Simulation summary

Nb2W2Se5Te3 [P3m1], neutral Se vacancy (site 5 of 5), 36-atom cell | rev-vdW-DF2 | average nearest-neighbor outward relaxation at the defect site 0.136 angstrom | largest displacement of a host atom 0.141 angstrom
Rb2CdHgF6 [Fm-3m] | RPBE (remark: doubtful) | harmonic mean of the directional hole effective masses 0.993 m0
gallium monosulfide (GaS), substitutional I impurity at the S site in a sheet, 1 in 18 | HSE06+D3(BJ) | computed maximum gap around the Fermi energy 2.643 eV | computed E_gap (HOMO-LUMO) 0.000 eV | maximum site-projected spin moment 0.055 μ_B
Sn7ZnO8 [Pmm2] | SevenNet-l3i5+D3(BJ) (machine-learned potential) | K_0 34 GPa
TiCu [P-6m2], (11-20)-oriented surface, 5.3 Å film | DFT-PBEsol | nearest-neighbor distance averaged over all atoms 2.463 angstrom | z_max − z_min of the slab's atomic positions 4.121 angstrom | shortest interatomic distance 2.385 angstrom
monoclinic indium(II) selenide, atomically thin sheet, 3 layers | PBE+D3(BJ) | ionization energy 5.46 eV
LaAg2Mg [Fm-3m] | DFT-r2SCAN | density of states within about 0.4 eV of the Fermi energy 0.708 states/eV per atom
3R-NbSe2 [R3m], sheet, 1 layer | optB86b-vdW | density of states within about 0.2 eV of the Fermi energy 0.889 states/eV per atom
PdCo2Si6 [P-3m1], (10-10)-oriented surface, 9.8 Å film | optB86b-vdW | WF 5.10 eV
HfZrS4 [C2/m], atomically thin sheet, 2 layers | PBE+D3(BJ) | ionization energy 6.34 eV
CsBaI3 [Pnma], (010)-oriented surface, 7.9 Å film | DFT-r2SCAN | surface energy σ 0.23 J/m^2
Al3InN4 [P-43m] | DFT-PBEsol | cell volume per atom 11.6 Å³ per atom
Ba5Si3 [P4/ncc] | revPBE | density of states within about 0.4 eV of the Fermi energy 0.621 states/eV per atom
marcasite chromium diantimonide | SevenNet-0 (machine-learned potential) (remark: not the ground state) | heat of formation 0.01 eV per atom
In2PAs [I-42d], (110)-oriented surface, 6.3 Å film | PBE+D3(BJ) (remark: doubtful: it includes the strain energy of another functional's geometry) | surface energy σ 0.78 J/m^2
TiTaRu2 [P4/mmm] | DFT-PBEsol | cell volume per atom 14.8 Å³ per atom
Mg2SSe [P3m1], (11-20)-oriented surface, 10.4 Å film | DFT-PBE | nearest-neighbor distance averaged over all atoms 2.453 angstrom | z_max − z_min of the slab's atomic positions 8.811 angstrom | shortest interatomic distance 2.367 angstrom
InAlSb2 [Pmm2], substitutional Hf impurity at the In site, 1 in 8 | DFT-PBE | unit-cell edge length a 5.646 angstrom | unit-cell parameter b 5.680 angstrom | lattice parameter c 3.252 angstrom | ⟨d_NN⟩ (dopant site, 8-fold coordination) 3.122 angstrom | atomic volume change ΔΩ/Ω_0 0.211 %
CdHgZn2SeS3 [Pm] | MACE-MPA-0+D3(BJ) (machine-learned potential) | arithmetic mean of the Voigt and Reuss shear moduli 19.45 GPa | E_Hill 52.74 GPa | maximum zone-centre vibrational frequency of the computational cell 308.0 cm^-1 | formation energy referenced to the Pm phases of CdHgZn2S4 and CdHgZn2Se4 18.27 meV per atom
ScAg2 [I4/mmm], (001)-oriented surface, 4.5 Å film | DFT-PBE | surface energy σ 1.08 J/m^2
germanium(II) telluride (GeTe) [Ibam] | DFT (LDA) (remark: doubtful: it includes the strain energy of another functional's geometry) | heat of formation 0.09 eV per atom; vs measured: GeTe (R3m): formation enthalpy -33.4 kJ/mol (298 K)
BiSbSTe2 [R3m], atomically thin sheet, 2 layers | DFT (LDA) (remark: doubtful) | ionization energy 4.69 eV
Al5NP4 [Imm2], (100)-oriented surface, 3.7 Å film | DFT-PBE | nearest-neighbor distance averaged over all atoms 2.109 angstrom | z_max − z_min of the slab's atomic positions 3.126 angstrom | shortest interatomic distance 1.810 angstrom
cuprite dicopper oxide | MACE-MPA-0 (machine-learned potential) | cell volume per atom 13.2 Å³ per atom; vs measured: volume 12.96 Å³/atom (diffraction)